Calculated properties

We ran r2SCAN+rVV10 on Ag₃I₆In (C2, #5) and found that its V/N is 37.5 A^3/atom.
We ran RPBE on AlCo₆Fe₅(100) surface (Immm, #71) and found that its electron work function is 4.66 eV.
When BiPbTl₂ (P4/mmm, #123) is calculated with DFT-r2SCAN, the bulk modulus B is 38 GPa.
We ran HSEsol on Ag₈Al₇RhTe₁₆ (I4̄, #82) and found that its density is 5.61 g/cc and its decomposition energy (negative if stable) is 77 meV per atom.
We ran DFT-r2SCAN on Ni6O7 (R-3) (remark: the magnetic order is undecided) and found that its site magnetic moment (max.) is 1.58 μ_B, its saturation magnetisation μ_0M_s is 0.19 T, its magnitude of the spin polarization at the Fermi level is 93 % and its lowest energy among non-FM spin configurations, referenced to FM is -42 meV per magnetic atom.
When double perovskite Ba₂InNbO₆ is calculated with DFT-HSE06, the calculated Eg^dir is 5.17 eV.
We ran G₀W₀@r2SCAN (with r2SCAN's spin-orbit coupling added) on Ge₂I₆Pb (R3̄m, #166) and found that its calculated spin-orbit-corrected G0W0 minimum direct gap is 2.69 eV and its calculated energy difference between the lowest direct and fundamental quasiparticle gaps (G₀W₀ including spin–orbit coupling) is 0.00 eV.
In the lab, K3S4Sb (Cmc21) shows a volume of 29.12 Å³/atom (diffraction). We ran HSEsol on K₃S₄Sb (I4̄3m, #217) (NSP calculation) and found that its V/N is 28.4 A^3/atom.
We ran r2SCANh on Mg₁₅MnS₁₆ (Im3̄m, #229) and found that its calculated band-gap energy is 3.53 eV.
We ran r2SCAN+U+rVV10 on B₃LaNiO₇ (Cmme, #67) and found that its site magnetic moment (max.) is 1.68 μ_B, its saturation magnetisation μ_0M_s is 0.00 T and its lowest energy among non-FM spin configurations, referenced to FM is -5 meV per magnetic atom.
We ran DFT-r2SCAN on AlDyIr (Pnma, #62) (remark: 4f moments left out) and found that its net magnetic moment μ is 0.00 μ_B/atom.
We ran DFT-r2SCAN on B₂₄Mo₄₀S (P422, #89) (NSP calculation) and found that its V/N is 11.8 A^3/atom.
We ran DFT-r2SCAN on the (010) surface of SmIrIn2 (Cmcm) and found that its r2SCAN-calculated energy of nondissociative adsorption of H₂O is -0.82 eV.
We ran DFT-r2SCAN on CdCu₂GeS₃Te (Cm, #8) and found that its lowest E_f (antisite pair) is 0.32 eV.
We ran DFT-HSE06 on HgO₆Sb₂ (P3̄1m, #162) and found that its calculated band-gap energy is 2.12 eV.
We ran DFT-r2SCAN on MnFe4Si3 (Cmcm) and found that its bulk modulus B is 177 GPa.